Computed values

We ran PET-OMat-S+D3(BJ) (machine-learned potential) on ordered MgBr1.5I0.5 [P3m1, No. 156] (P = 2 GPa) and found that its average volume per atom is 26.0 Å³/atom.
We ran PBEsol+SOC on Lu2AsN2 [I4/mmm, No. 139] (P = 2 GPa) (remark: doubtful) and found that its electronic DOS in a window of about ±0.2 eV centered on the Fermi energy is 0.437 states/eV per atom.
As measured, unstrained Fe2PO5 (I41/amd) has a volume of 11.08 Å³/atom (293 K, diffraction). We ran r²SCAN on β-Fe2PO5 ([110] axis strained uniaxially by +1%) and found that its average volume per atom is 11.2 Å³/atom.
As measured, SrRuO3 (Pnma) has a volume of 12.08 Å³/atom (diffraction). We ran GGA-PBE on SrRuO3 [I4/mcm] and found that its average volume per atom is 12.4 Å³/atom.
When Cu2ZrSb2 [P-3m1, No. 164] is calculated with PET-OMAD-S (machine-learned potential), the average volume per atom is 20.2 Å³/atom.
When ordered CuMnAs0.5P0.5 [P4mm, No. 99] is calculated with PW91 (remark: not the ground state), the net magnetization is 0.81 μB/atom.
When Ge2ZrSiO6 [P4/mmm] (on the lattice of Ge2ZrTiO6) is calculated with LDA, the calculated band gap is 0.36 eV.
When iron monoantimonide (FeSb) [Cmcm, No. 63] is calculated with rSCAN, the calculated band gap is 0.00 eV.
We ran MACE-MPA-0 (machine-learned potential) on ordered Ta0.5Nb1.5CN [R-3m, No. 166] and found that its lowest zone-center optical phonon frequency (negative if imaginary) is 20.86 cm⁻¹.
We ran LAK on VMoCo2Si2 [P-4m2, No. 115] (remark: doubtful) and found that its electronic DOS in a window of about ±0.2 eV centered on the Fermi energy is 0.951 states/eV per atom.
When InGa4As5 [I-4m2] (-1% biaxial strain in the (110) plane) is calculated with SevenNet-l3i5 (machine-learned potential), the average volume per atom is 24.7 Å³/atom.
We ran GGA-PBE on NbWCN [P3m1] (+1.5% biaxial strain in the (0001) plane) and found that its average volume per atom is 11.1 Å³/atom.
We ran HSE06 on ordered In0.5Al0.5As0.5Sb0.5 [P3m1, No. 156] (under biaxial strain of +1.5% in the (10-10) plane) (remark: doubtful: the step to a band edge, which was taken from another method's bands, may not hold here) and found that its calculated smallest direct gap is 0.459 eV.
When In4Al2As5Sb [P1] is calculated with mBJ, the electron band mass is 0.07 m0.
When B4C2Sn [R3m, No. 160] is calculated with LDA, the calculated band gap is 0.00 eV.
When SmLa [P4/mmm, No. 123] is calculated with SevenNet-0 (machine-learned potential), the lowest zone-center optical phonon frequency (negative if imaginary) is 48.80 cm⁻¹.